Calculated properties

ThNCl (space group P4/nmm, no. 129) by HISS -> theoretical widest gap near the Fermi level 4.195 eV, theoretical gap between filled and empty levels 4.195 eV [measured: band gap = 3.79 eV (UV-vis diffuse reflectance)]
TaW3S3Se5 (space group Pm, no. 6), neutral selenium-on-sulfur antisite (SeS) (site 1 of 3), calculated in a cell of 24 atoms by GFN1-xTB (tight binding) -> density of states within about 0.4 eV of the Fermi level 0.376 states/eV per atom
yttrium ruthenium cobalt silicide Y2RuCoSi2 (space group P-4m2, no. 115) by WC -> density of states within about 0.4 eV of the Fermi level 0.600 states/eV per atom
calcium zirconium oxide CaZrO3 (space group Cmcm, no. 63), (010) facet, 10.3 Å thick film by HSE06 -> ionization potential 3.9 eV
Au-Cu-Li-Zn compound Au4Cu2LiZn2 (space group C2/m, no. 12) by WC -> density of states within about 0.4 eV of the Fermi level 0.265 states/eV per atom
Fe-Ir compound Fe7Ir (space group P4/mmm, no. 123) by PBEsol+DMFT -> largest lasting moment of a d shell in the paramagnet 2.031 μB, largest instantaneous moment of a d shell 2.466 μB
BiSb3Se4Te2 (space group Cm, no. 8), free-standing 2D crystal, N = 3 layers by PBEsol+D3(BJ) (remark: doubtful) -> electron affinity 5.0 eV
Ti-Cu-Al compound TiCu2Al (space group Fm-3m, no. 225), substitutional lithium on the aluminum site (LiAl), substitution level 1/8 by PBEsol -> lattice constant a 5.949 Å, mean distance from the doped site to its 8 nearest neighbours 2.550 Å, change in volume per atom -0.421 %
scandium gallium aluminum nitride Sc3Ga2Al3N8 (space group P3m1, no. 156) by HISS -> theoretical widest gap near the Fermi level 4.610 eV, theoretical gap between filled and empty levels 4.610 eV
Mg-Ag-Ga compound MgAg3Ga3, film, in (10-11) orientation,, ~13 Å thick, indexed on the ordered crystal's axes, outermost Ag replaced by Cu by r2SCAN (remark: doubtful) -> density of states within about 0.2 eV of the Fermi level 0.268 states/eV per atom
La-Pd-Zn compound La2Pd6Zn (space group P-3m1, no. 164), neutral boron interstitial (B(i)), pure-element reservoirs, 27-atom supercell by HSE06 (remark: doubtful: it includes the strain energy of another functional's geometry) -> formation energy 1.3 eV
Mg-Hf-Ti compound Mg2Hf2Ti (space group I4/mmm, no. 139) by r2SCAN -> volume 21 Å³/atom
rocksalt TiN, substitutional rhenium on the titanium site (ReTi), substitution level 1/16 by HSE06 (remark: doubtful: it includes the strain energy of another functional's geometry) -> substitution energy 5.0 eV
BaCaAuO2Cl (space group P2/m, no. 10) by r2SCAN -> formation energy -2.3 eV/atom
AlGaGe2Se2 (space group P2/m, no. 10) by r²SCAN+D3(BJ) -> volume 24 Å³/atom
Y2NiGe3 (space group P6/mmm), Pt substituting for Ni, 1 in 4 by r2SCAN -> substitution energy -0.8 eV
Zr2Ti6Si7Ge (space group Cm, no. 8), neutral titanium vacancy (VTi) (site 5 of 5), pure-element reservoirs, 32-atom supercell by r2SCAN -> formation energy 3.5 eV
MnC6N6H8O2 (space group C2/m, no. 12) by optB88-vdW -> largest spin moment on one atom 4.465 μB
Ge3Sn2C3 (space group Fmm2, no. 42) by PET-OMat-S+D3(BJ) (machine-learned potential) -> volume 16 Å³/atom
barium platinum indium oxide Ba2PtInO6 (space group Fm-3m, no. 225), neutral oxygen vacancy (VO), pure-element reservoirs, 30-atom supercell by MACE-MPA-0 (machine-learned potential) -> formation energy 2.0 eV
Zr3Mn3Ir3SiGe2 (space group Imm2, no. 44) by HSE06 -> volume 15 Å³/atom
Co-Ag-Cu compound Co2AgCu (space group R3m, no. 160), (11-20) facet, 3.9 Å thick film by r²SCAN+rVV10 -> theoretical band gap 0.0 eV
(110) Heusler MnRh2Al surface, 6.3 Å thick film by r2SCAN -> magnetic moment 1.1 μB/atom
CaMg5Se6 (space group C2/m), neutral Se vacancy (site 1 of 2), 36-atom cell, from the pure elements by SG4 (remark: doubtful: it includes the strain energy of another functional's geometry) -> formation energy 4.0 eV
niobium silicide Nb2Si (space group I4/mcm, no. 140), (101) facet, 9.8 Å thick film by LDA -> work function 4.2 eV
lead sulfide PbS (space group P63/mmc, no. 194) by LDA -> volume 25 Å³/atom [measured: PbS (Fm-3m): volume = 25.98 Å³/atom (200 K, diffraction)]
ordered CdS0.75Te0.25 (space group R3m, no. 160) by r²SCAN+rVV10 -> theoretical widest gap near the Fermi level 0.204 eV, theoretical gap between filled and empty levels 0.204 eV
Ga4Se3S (space group Pmn21), neutral S vacancy, 32-atom cell, from the pure elements by SevenNet-l3i5+D3(BJ) (machine-learned potential) -> formation energy 2.7 eV
L1₂-ordered Pt3Ag by HSE06 -> density of states within about 0.4 eV of the Fermi level 0.578 states/eV per atom
lanthanum gold silicide La2AuSi2 (space group C2/m, no. 12) by PBEsol -> volume 23 Å³/atom
Y-Fe-Ga compound Y2FeGa6 (space group Fm-3m, no. 225) by r2SCAN -> density of states within about 0.4 eV of the Fermi level 0.371 states/eV per atom, spin polarisation near the Fermi level -28.85 %, largest spin moment on one atom 2.391 μB, orbital moment of the most magnetic element 0.062 μB
Nb2V2S5Te3 (space group Pm, no. 6) by rev-vdW-DF2 -> density of states within about 0.4 eV of the Fermi level 0.704 states/eV per atom, spin polarisation near the Fermi level -6.16 %, largest spin moment on one atom 0.806 μB